Simulation summary

V2CoKO7 (space group P2/c)
functional: r²SCAN
maximum site-projected spin moment: 0.000 μ_B

ordered MnS0.5Se0.5 (space group P-6m2)
functional: HSE03
maximum site-projected spin moment: 4.267 μ_B

CoCu3F6 (space group P21/c)
functional: PBE+U
maximum site-projected spin moment: 2.780 μ_B

MnSbSe2I (space group C2/m), +1.5% (001) biaxial strain
functional: GGA-PBE
maximum site-projected spin moment: 4.321 μ_B
strain energy: 2.293 meV atom⁻¹
mean in-plane stress (negative in compression): 0.876 GPa

CrRu2Si (space group Fm-3m)
functional: r²SCAN
remark: not the ground state
maximum site-projected spin moment: 2.231 μ_B

CdMnTe2 (space group P-4m2)
functional: GGA-PBE
maximum site-projected spin moment: 4.134 μ_B

MnTa2O6 (space group P42/mnm), on the lattice of MgTa2O6
functional: PBE+U
maximum site-projected spin moment: 4.460 μ_B

CoLi2Cl4 (space group Cmmm), -1.5% (001) biaxial strain
functional: GGA-PBEsol
maximum site-projected spin moment: 2.443 μ_B
measured: unstrained CoLi2Cl4 (Cmmm): ordered moment = 2.1 μB (for Co, 1.5 K, zero-field neutron powder diffraction)

A-type gadolinium oxide
functional: r²SCAN
maximum site-projected spin moment: 6.752 μ_B

chromium ditelluride, isolated sheet
functional: HSE
remark: not the ground state
maximum site-projected spin moment: 3.151 μ_B

MnFe2Al (space group I4/mmm), +2% biaxial strain in the (100) plane, other dimensions held
functional: WC
maximum site-projected spin moment: 2.220 μ_B

Bi2MnS4, isolated sheet, isotropic in-plane strain of +1%
functional: GGA-PBEsol
maximum site-projected spin moment: 4.267 μ_B
strain energy: 1.303 meV atom⁻¹
mean normal membrane stress (tension positive): 1.288 N/m